First-principles data

| formula | symmetry | case | functional | remark | result | measured |
|---|---|---|---|---|---|---|
| SnPSe | Pnna | - | TM | - | theoretical minimum vertical band gap 1.546 eV | - |
| SnPb7Se4Te4 | Pm | -2.4% biaxial strain in the (010) plane, other dimensions held | rev-vdW-DF2 | doubtful: the gap is so narrow that the bands may be crossed or inverted | theoretical minimum vertical band gap 0.207 eV | - |
| Rb2NaSbO4 | I-4 | - | B1WC | - | theoretical minimum vertical band gap 4.297 eV | - |
| HfGeO4 | Cmmm | -2.4% biaxial strain in the (100) plane | r2SCANh | - | theoretical minimum vertical band gap 3.302 eV; median optical excitation energy 11.79 eV | - |
| LaAlSe$_{2}$ | Cm | at 3 GPa | evGW0@r2SCAN | doubtful | theoretical minimum vertical band gap 1.872 eV | - |
| SiC$_{2}$N$_{4}$ | Pn$\bar{3}$m | +1% biaxial strain in the (001) plane | PBEsol+D3(BJ) | - | theoretical minimum vertical band gap 4.233 eV | - |
| Mg$_{3}$Al$_{2}$Se$_{6}$ | R3 | - | r2SCAN0 | - | theoretical minimum vertical band gap 4.236 eV | - |
| Zn2Cd6S7Se | P3m1 | - | r²SCAN | - | theoretical minimum vertical band gap 1.188 eV | - |
| Mg$_{6}$TeSe$_{5}$ | C2/m | - | r²SCAN | - | theoretical minimum vertical band gap 1.627 eV | - |
| C10H14O4Pt | P-1 | - | DD-RSH-CAM | - | theoretical minimum vertical band gap 5.715 eV | - |
| Hf$_{2}$SnSSe$_{5}$ | P3m1 | - | r2SCAN50 | - | theoretical minimum vertical band gap 3.998 eV | - |
| CaZn$_{5}$Se$_{2}$Te$_{4}$ | P3m1 | - | HSE06 | - | theoretical minimum vertical band gap 1.588 eV | - |
| Ca$_{2}$WSeO$_{8}$ | P2/c | +0.75% uniaxial strain along [100] | N12-SX | - | theoretical minimum vertical band gap 5.986 eV | - |
| BaLa$_{2}$MgS$_{5}$ | I4/mcm | +2% uniaxial strain along [110] | WC | - | theoretical minimum vertical band gap 1.301 eV | - |
| ZnIn3AsTe4 | P1 | - | HSE06 | - | theoretical minimum vertical band gap 1.380 eV | - |
| InSiTe3 | C2/m | - | GW (G₀W₀@r2SCAN) | - | theoretical minimum vertical band gap 1.240 eV | - |
| B1 YN | - | -0.75% uniaxial strain along [001] | GW (G₀W₀@HSE06) | - | theoretical minimum vertical band gap 1.597 eV | unstrained YN (Fm-3m): smallest direct gap = 1.45 eV (powder, optical absorption edge) |
| BaAgN | C2/c | - | PBE0 | - | theoretical minimum vertical band gap 1.829 eV | - |
| FeSeO | P2$_{1}$/c | - | LDA | - | theoretical minimum vertical band gap 0.461 eV | - |
| RbKBa$_{2}$P$_{2}$ | P$\bar{4}$m2 | - | WC | - | theoretical minimum vertical band gap 0.938 eV | - |
| CuAu-type CuInS$_{2}$ | - | +1% uniaxial strain along [110] | r²SCAN | - | theoretical minimum vertical band gap 0.324 eV | unstrained CuInS2 (chalcopyrite, I-42d): band gap = 1.54 eV (298 K) |
| Al$_{2}$TeSe | - | nanosheet | GW (G₀W₀@HSE06) | - | theoretical minimum vertical band gap 3.845 eV | - |
| ZnTiO$_{3}$ | R$\bar{3}$ | - | N12 | - | theoretical minimum vertical band gap 2.502 eV | ZnTiO3 (r-ZnTiO3, R-3): optical gap = 3.28 eV (assigned to this phase in a multiphase sol-gel powder, DR UV-vis) |
| K3AlF6 | R-3 | - | evGW0@r2SCAN | - | theoretical minimum vertical band gap 11.37 eV | - |